Simulation summary

compound & space group & case & method & remark & result & experimental value \\
\hline
Ti8AsP3Sb4 & I4/mmm & - & hybrid DFT (HSE06) & - & calculated band gap 0.00 eV & - \\
Ti$_{4}$InN$_{3}$ & P6$_{3}$/mmc & - & DFT (r2SCAN) & - & G$_{Hill}$ 141.5 GPa; Young's modulus E in the Hill approximation 344.0 GPa; C11 404.1 GPa; C12 102.3 GPa; C13 112.2 GPa; C33 356.1 GPa & - \\
Ce$_{2}$Ir$_{3}$PdSi$_{4}$ & P-4m2 & P = 10 GPa & hybrid DFT (HSE06) & - & average DOS within approximately ±0.2 eV of the Fermi level 0.414 states/eV per atom; electron spin polarization in an energy window around E$_{F}$ 2.59 %; max. atomic spin moment m$_{s}$ 0.910 μ_B & - \\
Li$_{4}$OBr$_{2}$ & I4/mmm & under biaxial strain of +2% in the (110) plane & DFT (LDA) & - & effective mass of electrons 0.42 m_e & - \\
In$_{3}$AsSb$_{2}$ & Cm & -0.8% axial strain in the [010] direction & hybrid DFT (HSE06) & - & calculated band gap 0.00 eV & - \\
HfCoSn & P-62m & - & PBEsol+DMFT & - & highest long-lived on-site d-electron moment in the paramagnetic (PM) phase 0.200 μ_B; largest equal-time local magnetic moment of any d shell 1.433 μ_B; ratio of the quasiparticle effective mass to the band mass 1.307 & - \\
1T-NbS2 & P-3m1 & -1% uniaxial strain along [0001] & mBEEF & - & calculated band gap 0.00 eV & unstrained NbS2 (2H, P63/mmc): band gap 0 eV (a metal, no gap) \\
ScGeTe$_{4}$ & Cmc2$_{1}$ & P = 3 GPa & rev-vdW-DF2 & - & average DOS within approximately ±0.4 eV of the Fermi level 0.419 states/eV per atom & - \\
gallium(III) sulfide & Cm & +0.8% axial strain in the [001] direction & MACE-MPA-0 (machine-learned potential) & - & mean atomic volume 25.3 Å3/atom & unstrained Ga2S3 (Cc): volume 21.34 Å³/atom (294 K, diffraction) \\
AgIrPt$_{4}$Al$_{8}$ & P2/m & - & SCAN & - & average DOS within approximately ±0.4 eV of the Fermi level 0.246 states/eV per atom & - \\
ordered Ta$_{0.2}$Nb$_{0.8}$Ru & P2/m & +2.4% axial strain in the [001] direction & PET-OMat-S (machine-learned potential) & - & mean atomic volume 16.2 Å3/atom & - \\
K2PuCl6 & C2/m & - & hybrid DFT (HSE06) & doubtful & harmonic average of the effective mass of holes over crystal directions 3.310 m_e & - \\